DFT results

HSE06@PBE gives the (110) surface of stishovite (SiO2) (space group P42/mnm) (11.9 Å film) a calculated band gap of 5.83 eV. In the lab, bulk SiO2 (P42/mnm) shows an optical gap of 8.75 eV (single crystal, 290 K, optical absorption threshold).

optB88-vdW gives rock-salt TlBr (space group Fm-3m) an atomic volume of 38.1 Å^3/atom. When TlBr (Pm-3m) is measured, the volume is 31.52 Å³/atom (diffraction).

PBEsol gives SnGe (space group P3̄m1, #164) a formation enthalpy of 0.12 eV atom⁻¹.

PBEsol gives a neutral vacant hafnium site (site 1 of 3) in HfZrN₂O (space group Cm, #8) (supercell size: 30 atoms, reference: pure elements) a formation enthalpy of 9.34 eV.

WC predicts that the (11-20) surface of Ti2CN (space group R-3m) (4.5 Å film) has an electron work function of 3.60 eV.

SevenNet-l3i5 (machine-learned potential) gives YScN₂ (space group P4/mmm, #123) a compression modulus of 176 GPa.

PBEsol gives diamond-cubic germanium(001) (space group Fd3̄m, #227) (H-passivated thin film, t = 10.0 Å) a conduction band minimum below the vacuum level of 3.62 eV.

LAK predicts that calcium carbide-I(110) (film 13.5 angstroms in thickness) has a calculated band gap of 1.97 eV.

PBE+D3(BJ) gives HfTiAs₂Br₂ (space group Pm, #6) a hole conductivity effective mass (directional harmonic mean) of 1.430 m₀, a Hill-averaged shear modulus G_H of 22.18 GPa, a Young's modulus (Voigt–Reuss–Hill average) of 54.26 GPa and a Poisson's ratio ν_H in the Hill approximation of 0.223.

LDA predicts that a neutral selenium-on-sulfur antisite defect (next to 2 Bi and 4 Sc) in a sheet of ScBiSSeTe (supercell size: 20 atoms, reference: pure elements) has a formation enthalpy of 0.39 eV.

r²SCAN gives NiAuSn8 (space group C222) a calculated band gap of 0.00 eV.

r2SCAN+rVV10 gives a nanosheet of WMoS₄ (space group Cm, #8) (number of layers: 2) (remark: doubtful) an ionisation energy of 5.55 eV.